{"formula": "Ni4TiGeO8", "sg": "Immm", "case": "temperature: 300", "xc": "Boltzmann equation in r2SCAN+U", "remark": "without scattering by spins", "average lattice thermal conductivity at 300 K (r2SCAN+U) [W m⁻¹ K⁻¹]": 8.16, "κ_lat along the lowest-conductivity axis (T = 300 K, BTE, r²SCAN+U) [W m⁻¹ K⁻¹]": 6.76, "lattice thermal conductivity anisotropy κ_max/κ_min at 300 K (r2SCAN+U, BTE)": 1.60}
{"formula": "LaMoO3", "sg": "Pnma", "case": "temperature: 300", "xc": "Boltzmann equation in r2SCAN+U", "remark": "without scattering by spins", "average lattice thermal conductivity at 300 K (r2SCAN+U) [W m⁻¹ K⁻¹]": 5.20, "κ_lat along the lowest-conductivity axis (T = 300 K, BTE, r²SCAN+U) [W m⁻¹ K⁻¹]": 4.98, "lattice thermal conductivity anisotropy κ_max/κ_min at 300 K (r2SCAN+U, BTE)": 1.09}
{"formula": "CaLa4Mo2O12", "sg": "C2/m", "case": "temperature: 300", "xc": "Boltzmann equation in r2SCAN+U", "average lattice thermal conductivity at 300 K (r2SCAN+U) [W m⁻¹ K⁻¹]": 5.10, "κ_lat along the lowest-conductivity axis (T = 300 K, BTE, r²SCAN+U) [W m⁻¹ K⁻¹]": 4.43, "lattice thermal conductivity anisotropy κ_max/κ_min at 300 K (r2SCAN+U, BTE)": 1.43, "mean relative phonon linewidth at 300 K (BTE, r2SCAN+U) [%]": 2.11, "off-diagonal share of the phonon thermal conductivity at 300 K in an r2SCAN+U BTE calculation [%]": 7.76}
{"formula": "cobalt gallate (CoGa2O4)", "sg": "Fd-3m", "case": "temperature: 300", "xc": "Boltzmann equation in r2SCAN+U", "remark": "without scattering by spins", "average lattice thermal conductivity at 300 K (r2SCAN+U) [W m⁻¹ K⁻¹]": 24.13, "κ_lat along the lowest-conductivity axis (T = 300 K, BTE, r²SCAN+U) [W m⁻¹ K⁻¹]": 24.13, "lattice thermal conductivity anisotropy κ_max/κ_min at 300 K (r2SCAN+U, BTE)": 1.00, "expt.": "thermal conductivity = 13.4 W/(m K) (spinel, single crystal, 298 K)"}
{"formula": "Mg11Mn2O13", "sg": "Immm", "xc": "Boltzmann equation in r2SCAN+U", "remark": "without scattering by spins", "average lattice thermal conductivity at 300 K (r2SCAN+U) [W m⁻¹ K⁻¹]": 18.66}
{"formula": "Sr3Fe2MoO9", "sg": "P-3c1", "case": "temperature: 300", "xc": "Boltzmann equation in r2SCAN+U", "remark": "without scattering by spins", "average lattice thermal conductivity at 300 K (r2SCAN+U) [W m⁻¹ K⁻¹]": 1.89, "κ_lat along the lowest-conductivity axis (T = 300 K, BTE, r²SCAN+U) [W m⁻¹ K⁻¹]": 1.78, "lattice thermal conductivity anisotropy κ_max/κ_min at 300 K (r2SCAN+U, BTE)": 1.19}
{"formula": "HfVO4", "sg": "P2/c", "case": "temperature: 300", "xc": "Boltzmann equation in r2SCAN+U", "remark": "without scattering by spins", "average lattice thermal conductivity at 300 K (r2SCAN+U) [W m⁻¹ K⁻¹]": 8.59, "κ_lat along the lowest-conductivity axis (T = 300 K, BTE, r²SCAN+U) [W m⁻¹ K⁻¹]": 6.38, "lattice thermal conductivity anisotropy κ_max/κ_min at 300 K (r2SCAN+U, BTE)": 1.57}
{"formula": "Cu5O2(PO4)2", "sg": "P-1", "case": "temperature: 300", "xc": "Boltzmann equation in r2SCAN+U", "remark": "without scattering by spins", "average lattice thermal conductivity at 300 K (r2SCAN+U) [W m⁻¹ K⁻¹]": 1.63, "κ_lat along the lowest-conductivity axis (T = 300 K, BTE, r²SCAN+U) [W m⁻¹ K⁻¹]": 1.06, "lattice thermal conductivity anisotropy κ_max/κ_min at 300 K (r2SCAN+U, BTE)": 2.04}
{"formula": "MgMn2Ga2O8", "sg": "Imm2", "case": "temperature: 300", "xc": "Boltzmann equation in r2SCAN+U", "remark": "without scattering by spins", "average lattice thermal conductivity at 300 K (r2SCAN+U) [W m⁻¹ K⁻¹]": 18.13, "κ_lat along the lowest-conductivity axis (T = 300 K, BTE, r²SCAN+U) [W m⁻¹ K⁻¹]": 17.16, "lattice thermal conductivity anisotropy κ_max/κ_min at 300 K (r2SCAN+U, BTE)": 1.14}
{"formula": "MnVO4", "sg": "Cmcm", "case": "temperature: 300", "xc": "Boltzmann equation in r2SCAN+U", "remark": "without scattering by spins", "average lattice thermal conductivity at 300 K (r2SCAN+U) [W m⁻¹ K⁻¹]": 6.45, "κ_lat along the lowest-conductivity axis (T = 300 K, BTE, r²SCAN+U) [W m⁻¹ K⁻¹]": 5.19, "lattice thermal conductivity anisotropy κ_max/κ_min at 300 K (r2SCAN+U, BTE)": 1.37}
{"formula": "YVO4", "sg": "I41/amd", "case": "temperature: 300", "xc": "Boltzmann equation in r2SCAN+U", "average lattice thermal conductivity at 300 K (r2SCAN+U) [W m⁻¹ K⁻¹]": 9.32, "κ_lat along the lowest-conductivity axis (T = 300 K, BTE, r²SCAN+U) [W m⁻¹ K⁻¹]": 8.20, "lattice thermal conductivity anisotropy κ_max/κ_min at 300 K (r2SCAN+U, BTE)": 1.41, "mean relative phonon linewidth at 300 K (BTE, r2SCAN+U) [%]": 1.90, "off-diagonal share of the phonon thermal conductivity at 300 K in an r2SCAN+U BTE calculation [%]": 5.00, "expt.": "thermal conductivity = 12.1 W/(m K) (along c, 295 K, quasi-one-dimensional flash method)"}
{"formula": "YAgCr2O8", "sg": "I-4m2", "case": "temperature: 300", "xc": "Boltzmann equation in r2SCAN+U", "average lattice thermal conductivity at 300 K (r2SCAN+U) [W m⁻¹ K⁻¹]": 2.14, "κ_lat along the lowest-conductivity axis (T = 300 K, BTE, r²SCAN+U) [W m⁻¹ K⁻¹]": 2.08, "lattice thermal conductivity anisotropy κ_max/κ_min at 300 K (r2SCAN+U, BTE)": 1.09, "mean relative phonon linewidth at 300 K (BTE, r2SCAN+U) [%]": 4.98, "off-diagonal share of the phonon thermal conductivity at 300 K in an r2SCAN+U BTE calculation [%]": 17.99}
{"formula": "ScVO3", "sg": "Ibca", "case": "temperature: 300", "xc": "Boltzmann equation in r2SCAN+U", "remark": "without scattering by spins", "average lattice thermal conductivity at 300 K (r2SCAN+U) [W m⁻¹ K⁻¹]": 16.2, "κ_lat along the lowest-conductivity axis (T = 300 K, BTE, r²SCAN+U) [W m⁻¹ K⁻¹]": 15.03, "lattice thermal conductivity anisotropy κ_max/κ_min at 300 K (r2SCAN+U, BTE)": 1.11}
{"formula": "Ti2V2O7", "sg": "P-1", "case": "temperature: 300", "xc": "Boltzmann equation in r2SCAN+U", "remark": "without scattering by spins", "average lattice thermal conductivity at 300 K (r2SCAN+U) [W m⁻¹ K⁻¹]": 10.23, "κ_lat along the lowest-conductivity axis (T = 300 K, BTE, r²SCAN+U) [W m⁻¹ K⁻¹]": 8.89, "lattice thermal conductivity anisotropy κ_max/κ_min at 300 K (r2SCAN+U, BTE)": 1.28}
{"formula": "Gd3CuO6", "sg": "P-1", "case": "temperature: 300", "xc": "Boltzmann equation in r2SCAN+U", "remark": "without scattering by spins", "average lattice thermal conductivity at 300 K (r2SCAN+U) [W m⁻¹ K⁻¹]": 3.55, "κ_lat along the lowest-conductivity axis (T = 300 K, BTE, r²SCAN+U) [W m⁻¹ K⁻¹]": 3.04, "lattice thermal conductivity anisotropy κ_max/κ_min at 300 K (r2SCAN+U, BTE)": 1.29}
{"formula": "CaCuV2O7", "sg": "P21/c", "case": "temperature: 300", "xc": "Boltzmann equation in r2SCAN+U", "remark": "without scattering by spins", "average lattice thermal conductivity at 300 K (r2SCAN+U) [W m⁻¹ K⁻¹]": 1.99, "κ_lat along the lowest-conductivity axis (T = 300 K, BTE, r²SCAN+U) [W m⁻¹ K⁻¹]": 1.31, "lattice thermal conductivity anisotropy κ_max/κ_min at 300 K (r2SCAN+U, BTE)": 1.87}